## triclinic AgAlSnTe3S in P1, No. 1
MACE-MPA-0+D3(BJ) (machine-learned potential) results
volume: 30 Å³/atom

## orthorhombic OsB2 in Pmmn, No. 59, +2% biaxial strain in the (001) plane
PET-OMat-S (machine-learned potential) results
energy relative to the unstrained cell: 13.17 meV/atom
mean in-plane stress, positive in tension: 10.65 GPa

## Ni2Cu3Al2 in C2/m
r2SCAN results
energy of formation: -0.3 eV/atom

## Zr2PdAg3In2 in P-4m2
SCAN+rVV10 results
remark: doubtful: it includes the strain energy of another functional's geometry
energy of formation: -0.4 eV/atom

## MgZn3Se4 in R3m, on the lattice of CdZn3Se4
r2SCAN results
theoretical smallest direct gap: 1.926 eV

## orthorhombic Al3Ga2PAs4 in Imm2, No. 44
PBEsol results
remark: doubtful
mean electron mass: 0.35 m_e

## monoclinic ZnV2O6 in C2, No. 5
PBEsol results
remark: doubtful: this method may have relaxed the cell to another structure than the given one
static permittivity: 13
experiment: static permittivity = 14.6 (by microwave dielectric measurement, on a sintered ceramic)

## In2HfO5 in Cmcm
r2SCAN+D3(BJ)-ATM results
theoretical smallest direct gap: 3.192 eV

## trigonal YAgSe2 in P3m1, No. 156
PET-MAD-S 1.6+D3(BJ) (machine-learned potential) results
remark: without LO-TO splitting
top optical phonon: 215 cm-1

## orthorhombic MoFe4 in Fmmm, No. 69
PBEsol results
remark: doubtful: it relaxed to a cell whose proportions differ from the given one's by over 8%
theoretical band gap: 0.0 eV

## hexagonal SiGe in P-6m2, No. 187
LDA results
volume: 21 Å³/atom

## Mg2Zr2Au2AgZn in P-4m2
PBEsol results
density of states within about 0.2 eV of the Fermi level: 0.288 states/eV per atom
shear modulus (Hill average): 42.95 GPa
Young's modulus (Hill average): 114.6 GPa
elastic constant C11: 191.1 GPa
elastic constant C12: 52.19 GPa
elastic constant C13: 101.9 GPa

## monoclinic Zr2Co2FeNi in C2/m, No. 12
SevenNet-0 (machine-learned potential) results
volume: 14 Å³/atom

## BaVPO6 in P312
PBEsol results
hole mass (harmonic mean over directions): 1.312 m_e
shear modulus (Hill average): 49.15 GPa
Young's modulus (Hill average): 130.1 GPa
elastic constant C11: 249.6 GPa
elastic constant C12: 126.2 GPa

## trigonal Fr6Te2SeS in P3, No. 143
r2SCAN results
static permittivity: 8

## Sc2FeAuC in P4/mmm, at 4 GPa
LDA results
theoretical band gap: 0.0 eV

## rhombohedral Hg3Sn2Se4Te in R3m, No. 160
PET-OMAD-S (machine-learned potential) results
remark: without LO-TO splitting
top optical phonon: 146 cm-1

## infinite-layer SrCuO2 in P4/mmm, +1.6% biaxial strain in the (001) plane, other dimensions held
HSE06 results
theoretical band gap: 0.0 eV
experiment: unstrained SrCuO2 (phase not stated): optical gap = 1.8 eV (charge-transfer gap)

## Cu2Sb-type MnAlGe, at 20 GPa
r2SCAN results
lowest optical phonon at the zone centre (negative if imaginary): 140.8 cm⁻¹

## orthorhombic Sr2CuO3 in Immm, No. 71
r2SCAN results
lattice constant a: 3.516 Å
lattice constant b: 3.934 Å
lattice constant c: 12.62 Å
density: 5.455 g/cm³
mean distance to the nearest neighbour: 2.138 Å
experiment: a = 3.503, b = 3.916, c = 12.716 Å (diffraction, on the paper's own axes)

## tetragonal Sr4SnTe5 in I4/mmm, No. 139, -1.5% uniaxial strain along [001]
DD-RSH-CAM results
theoretical smallest direct gap: 1.227 eV

## orthorhombic Ti3GaC in Cmcm, No. 63, -1.6% uniaxial strain along [001]
HSE06 results
theoretical band gap: 0.0 eV

## tetragonal Cd2SnSiP4 in I-4, No. 82
r2SCAN+SOC results
hole mass (harmonic mean over directions): 0.309 m_e

## rhombohedral In5Ga2P7 in R3m, No. 160
LDA results
theoretical band gap: 0.5 eV

## kesterite Li2CuPS4
LDA results
elastic Debye temperature: 349.7 K

## cubic Ti3TaC in Pm-3m, No. 221
r2SCAN+D3(BJ)+SOC results
volume: 15 Å³/atom

## Y3Au2In in P4/mmm, +2% biaxial strain in the (100) plane
vdW-DF-cx results
volume: 24 Å³/atom

## orthorhombic CsPO3 in Immm, No. 71
HSE06 results
theoretical band gap: 6.5 eV

## SrLa2S2F4 in I4/mmm, +1% biaxial strain in the (001) plane
r2SCAN results
energy relative to the unstrained cell: 1.699 meV/atom
mean in-plane stress, positive in tension: 1.480 GPa

## orthorhombic Mg2Cd3ZnTe6 in C222, No. 21
PBEsol results
hole mass (harmonic mean over directions): 0.248 m_e
shear modulus (Hill average): 14.25 GPa
Young's modulus (Hill average): 38.28 GPa
Poisson's ratio (Hill average): 0.343
longitudinal speed of sound in a polycrystal: 3.409 km/s

## tetragonal ZnPd5As in P4/mmm, No. 123, on the lattice of MgPd5As
r2SCAN results
lowest optical phonon at the zone centre (negative if imaginary): 79.84 cm⁻¹

## monoclinic Hg2MgZn3S6 in Cm, No. 8
PET-OMat-S (machine-learned potential) results
volume: 23 Å³/atom